DFT-r2SCAN run on CuSnO2, two-dimensional crystal, -1% uniaxial strain along the shortest lattice vector (remark: doubtful) finished: electronic DOS in a window of about ±0.2 eV centered on the Fermi energy = 0.210 states/eV per atom
PBE+U run on Pb3SnTi2O9 in Cmm2, no. 35 finished: electron effective mass = 1.01 m_e
DFT-PBE run on GeBiSbS4 in I-4m2, no. 119 finished: volume per atom = 24 Å³/atom
HSEsol run on Ge2PBr, two-dimensional crystal, +2% equibiaxial in-plane strain finished: calculated VBM–CBM gap = 1.5 eV
PBE+U run on CuBiTe2 in Pnma, no. 62 finished: calculated VBM–CBM gap = 0.5 eV
DFT-PBEsol run on GeScSbTe4, two-dimensional crystal (remark: doubtful) finished: conduction band minimum below the vacuum level = 5.0 eV
DFT-PBE run on Ag3Cl2Br in I4/mmm finished: ΔEf = -0.4 eV atom⁻¹
HSE06@PBE run on alpha-LiAlO2 in R-3m, -1% uniaxial strain along [0001] finished: calculated VBM–CBM gap = 8.0 eV
SevenNet-l3i5 (machine-learned potential) run on Cs3Bi (caesium bismuthide) in Fm-3m, no. 225 finished: volume per atom = 53 Å³/atom
DFT-PBE run on Sr2TiTaO6 in P4/mmm, no. 123 finished: volume per atom = 13 Å³/atom
DFT-r2SCAN run on delafossite copper(I) aluminate in R-3m, no. 166 finished: one-third of the trace of the high-frequency dielectric tensor = 5.229, isotropically averaged refractive index n(λ → ∞) = 2.287, Δn (ne − no) = -0.358 [observed: electronic permittivity = 5.1 (single crystal, in the basal plane, fit to refractive-index dispersion from interference fringes)]
PET-OMat-S (machine-learned potential) run on AgCo2Ni in P4mm, no. 99 finished: ΔEf = 0.2 eV atom⁻¹